{"formula": "tetragonal BiMgBaF", "sg": "P4/nmm", "case": "biaxial ε∥ = +2%, (001) plane", "xc": "r2SCAN", "lattice constant a [Å]": 4.760, "lattice constant c [Å]": 9.657, "density [g/cm³]": 5.913, "mean distance to the nearest neighbour [Å]": 2.832, "shortest distance from F to its first shell of neighbours [Å]": 2.698, "longest distance from F to its first shell of neighbours [Å]": 2.698, "experimental value": "unstrained BiMgBaF (LaOAgS-type (1111) tetragonal, P4/nmm): a = 4.636, c = 9.86 Å (293 K, powder XRD)"}
{"formula": "orthorhombic silicon disulfide", "sg": "Ibam", "case": "[100] axis strained uniaxially by +3%", "xc": "HSE06+D3", "lattice constant a [Å]": 5.732, "lattice constant b [Å]": 9.992, "lattice constant c [Å]": 5.536, "density [g/cm³]": 1.932, "mean distance to the nearest neighbour [Å]": 2.126, "shortest distance from Si to its first shell of neighbours [Å]": 2.126, "experimental value": "SiS2 (Ibam): a = 5.564 Å (structure determination, on the paper's own axes); unstrained SiS2 (Ibam): density = 2020 kg/m³ (298 K)"}
{"formula": "NaLi2AcP2", "sg": "P-3m1", "xc": "HSE06", "lattice constant a [Å]": 7.605, "lattice constant b [Å]": 4.391, "lattice constant c [Å]": 7.231, "density [g/cm³]": 4.482, "mean distance to the nearest neighbour [Å]": 2.735, "mean distance from Ac to its 6 nearest neighbours [Å]": 3.155}
{"formula": "γ-yttrium disilicate", "xc": "r2SCAN", "lattice constant a [Å]": 4.701, "lattice constant b [Å]": 10.85, "lattice constant c [Å]": 5.594, "density [g/cm³]": 4.049, "mean distance to the nearest neighbour [Å]": 1.740, "β of the conventional cell [°]": 96.09, "experimental value": "density = 4.04 g/cm³ (γ, theoretical (X-ray) density)"}
{"formula": "trigonal In₂CuAgNi₂", "sg": "P3m1", "case": "biaxial ε∥ = -3%, (112̄0) plane", "xc": "r2SCAN", "lattice constant a [Å]": 4.291, "lattice constant c [Å]": 5.339, "density [g/cm³]": 9.825, "mean distance to the nearest neighbour [Å]": 2.552, "shortest distance from Cu to its first shell of neighbours [Å]": 2.512, "longest distance from Cu to its first shell of neighbours [Å]": 3.201}
{"formula": "3R graphite (carbon)", "case": "at 2 GPa", "xc": "r2SCAN+rVV10", "lattice constant a [Å]": 2.454, "lattice constant c [Å]": 9.595, "density [g/cm³]": 2.392, "mean distance to the nearest neighbour [Å]": 1.417, "shortest distance from C to its first shell of neighbours [Å]": 1.417, "longest distance from C to its first shell of neighbours [Å]": 1.417, "experimental value": "C (phase not stated) at ambient pressure: density = 2.3 g/cm³ (293 K, lower of two allotrope values); C (rhombohedral graphite, R-3m) at ambient pressure: a = 2.46, c = 10.061 Å (hexagonal axes, X-ray diffraction)"}
{"formula": "CuZnBi", "sg": "Cmcm", "xc": "r2SCAN+rVV10", "lattice constant a [Å]": 3.213, "lattice constant c [Å]": 3.892, "density [g/cm³]": 9.337, "mean distance to the nearest neighbour [Å]": 2.637}
{"formula": "hexagonal Nb₃Ta₄", "sg": "P6/mmm", "xc": "r2SCAN", "lattice constant a [Å]": 5.211, "lattice constant c [Å]": 5.488, "density [g/cm³]": 12.90, "mean distance to the nearest neighbour [Å]": 2.712, "mean distance from Nb to its 4 nearest neighbours [Å]": 2.606}
{"formula": "orthorhombic MgScTiCSn", "sg": "Pmmm", "case": "[010] axis strained uniaxially by +2.25%", "xc": "r2SCAN", "lattice constant a [Å]": 4.261, "lattice constant b [Å]": 4.457, "lattice constant c [Å]": 4.499, "density [g/cm³]": 4.817, "mean distance to the nearest neighbour [Å]": 2.364, "shortest distance from Ti to its first shell of neighbours [Å]": 2.131}
{"formula": "MgZn4SeTe4", "sg": "R3m", "xc": "r2SCAN", "lattice constant a [Å]": 4.305, "lattice constant c [Å]": 52.99, "density [g/cm³]": 5.127, "mean distance to the nearest neighbour [Å]": 2.606, "shortest distance from Te to its first shell of neighbours [Å]": 2.640, "longest distance from Te to its first shell of neighbours [Å]": 2.796}
{"formula": "tetragonal AlGaBeTe₄", "sg": "I4̄", "case": "biaxial ε∥ = +1.6%, (001) plane", "xc": "HSE06", "lattice constant a [Å]": 5.947, "lattice constant c [Å]": 11.62, "density [g/cm³]": 4.977, "mean distance to the nearest neighbour [Å]": 2.528, "shortest distance from Te to its first shell of neighbours [Å]": 2.482, "longest distance from Te to its first shell of neighbours [Å]": 2.649}
{"formula": "1T-palladium diselenide", "xc": "r2SCAN+D3(BJ)", "lattice constant a [Å]": 3.749, "lattice constant c [Å]": 4.864, "density [g/cm³]": 7.415, "mean distance to the nearest neighbour [Å]": 2.521, "mean distance from Se to its 3 nearest neighbours [Å]": 2.521, "experimental value": "PdSe2 (distorted pyrite-type orthorhombic, Pbca): density = 6.77 g/cm³"}
{"formula": "rhombohedral AlSc₂Ga₂N₅", "sg": "R3m", "case": "at 6 GPa", "xc": "r2SCAN", "lattice constant a [Å]": 3.023, "lattice constant c [Å]": 36.83, "density [g/cm³]": 5.577, "mean distance to the nearest neighbour [Å]": 2.119, "shortest distance from Ga to its first shell of neighbours [Å]": 2.099, "longest distance from Ga to its first shell of neighbours [Å]": 2.132}
{"formula": "trigonal Zn₃MgTe₄", "sg": "P3m1", "xc": "r2SCAN", "lattice constant a [Å]": 4.367, "lattice constant c [Å]": 14.46, "density [g/cm³]": 5.083, "mean distance to the nearest neighbour [Å]": 2.666}
{"formula": "monoclinic ZrHfCa₂SbP₃", "sg": "Pm", "case": "at 1 GPa", "xc": "r2SCAN", "lattice constant a [Å]": 6.802, "lattice constant b [Å]": 3.900, "lattice constant c [Å]": 7.153, "density [g/cm³]": 5.207, "mean distance to the nearest neighbour [Å]": 2.723, "shortest distance from Hf to its first shell of neighbours [Å]": 2.608}
{"formula": "2H-silicon carbide", "case": "[11̄00] axis strained uniaxially by +0.8%", "xc": "r2SCAN", "lattice constant a [Å]": 3.092, "lattice constant c [Å]": 5.044, "density [g/cm³]": 3.204, "mean distance to the nearest neighbour [Å]": 1.885, "shortest distance from C to its first shell of neighbours [Å]": 1.885, "longest distance from C to its first shell of neighbours [Å]": 1.897, "experimental value": "unstrained SiC (2H wurtzite, P63mc): density = 3.2 g/cm³ (single crystal, X-ray density, X-ray diffraction); unstrained SiC (2H, P63mc): a = 3.08 Å (approximate value)"}